tetragonal Hf4NiSi (I422) was studied in r2SCAN, where its lattice parameter along the a axis equals 6.426 angstrom, its lattice parameter c equals 5.301 angstrom, its crystallographic density Dx equals 12.15 g/cc and its mean NN distance equals 2.718 angstrom.

hexagonal Ti6PdSb2 (P-62m) was studied in HSE06, where its E_f equals -0.50 eV per atom.

rhombohedral ordered Cd0.2Hg0.2Zn0.6Te (R3m) was studied in PET-OMAD-S (machine-learned potential), where its volume per atom equals 30.5 Å³/atom.

monoclinic ScAgSSe (Cm) ((010) biaxial strain, ε = -1%) was studied in MACE-MPA-0 (machine-learned potential), where its lowest zone-centre optic mode frequency (negative when imaginary) equals 58.42 cm-1.

Within r²SCAN+D4, K2Na2SiCN4 (Cm) (remark: doubtful: it includes the strain energy of another functional's geometry) is found to have a ΔH_mix relative to K4SiCN4 (C2/m) and Na4SiCN4 (C2/m) of 50.85 meV/atom.

tetragonal RhSn2 (I4/mcm) ((001) biaxial strain, ε = +2%) was studied in HISS (remark: without LO-TO splitting), where its ω_max(Γ) equals 247 cm-1.

HfZnAl2 (I4/mmm) (on the lattice of TaZnAl2) was studied in BEEF-vdW, where its density of states within about 0.2 eV of the Fermi energy equals 0.644 states/eV per atom, its mean carrier speed at the Fermi energy equals 4.810 10⁵ m/s, its intraband plasma frequency ωp (isotropic average) equals 5.500 eV, its in-plane Drude plasma frequency equals 5.451 eV, its c-axis Drude plasma frequency equals 5.597 eV and its orientation-averaged ρλ product equals 9.527 10⁻¹⁶ Ω m².

Within r²SCAN+rVV10, orthorhombic tin monoxide (SnO) (Pmn2_1) (under +3.6% shear between [100] and [001]) is found to have a calculated direct gap Eg,dir of 2.355 eV. Measurements on unstrained SnO (P4/nmm) find a smallest direct gap of 2.5 eV.

Within HSE06, monoclinic CaTlInCl4 (Cm) is found to have a calculated band gap of 4.02 eV.

Within MS2, tetragonal HfTaSi (P4/nmm) is found to have a density of states within about 0.2 eV of the Fermi energy of 0.404 states/eV per atom.

Within r²SCAN+D4, trigonal RbCaSbI6 (P312) is found to have an E_f of -1.38 eV per atom.

Within SevenNet-l3i5 (machine-learned potential), rhombohedral MgLu2RhO6 (R-3) is found to have a C44 of 44.22 GPa, a polycrystalline Poisson's ratio ν (Hill average) of 0.299, a longitudinal sound speed in the polycrystalline material of 4.851 km/s, a shear sound speed (polycrystalline) of 2.597 km/s and a ΘD (elastic) of 378.0 K.

PtNiSe4 (P2/m) was studied in r²SCAN+D3(BJ), where its calculated band gap equals 0.00 eV.

orthorhombic LaGaOSe2 (Pca2_1) was studied in SevenNet-l3i5 (machine-learned potential), where its volume per atom equals 22.5 Å³/atom.

trigonal TaReS2Se2 (P3m1) was studied in optB88-vdW, where its E_f equals -0.68 eV per atom.

cubic ZrRuZnIn (F-43m) (fixed ZrCoZnIn cell) was studied in HSE06, where its calculated band gap equals 0.00 eV.

Within PBEsol, monoclinic Rb2ThAu2Te4 (C2/m) (remark: doubtful) is found to have a volume per atom of 34.5 Å³/atom.

cubic SnPtGe (F-43m) was studied in AM05 (remark: without LO-TO splitting), where its ω_max(Γ) equals 164 cm-1.

Within r2SCAN, orthorhombic Li2Ga (Cmcm) (-1% axial strain in the [010] direction) is found to have a volume per atom of 15.2 Å³/atom. Measurements on unstrained Li2Ga (Cmcm) find a volume of 15.83 Å³/atom (diffraction).

Within LDA, BSCl (P21/m) is found to have a volume per atom of 17.4 Å³/atom.

Within PBEsol, tetragonal ordered AlP0.4As0.6 (I-4m2) ((110) biaxial strain, ε = -1%) is found to have a volume per atom of 21.6 Å³/atom.

Within HSE06, BaSrAuAs (F-43m) is found to have a calculated direct gap Eg,dir of 1.278 eV, a reciprocal of the direction-averaged inverse hole effective mass of 0.226 mₑ, a Hill shear modulus of 23.21 GPa, a Hill-averaged Young's modulus of 58.38 GPa, a C11 of 88.24 GPa and a C12 of 16.15 GPa.

triclinic ZnPbSn2P3Sb (P1) ((100) biaxial strain, ε = -0.5%) was studied in r2SCAN, where its volume per atom equals 27.4 Å³/atom.

Within LDA, monoclinic Al2B2PAs3 (Cm) (remark: doubtful: it includes the strain energy of another functional's geometry) is found to have an E_f of -0.08 eV per atom.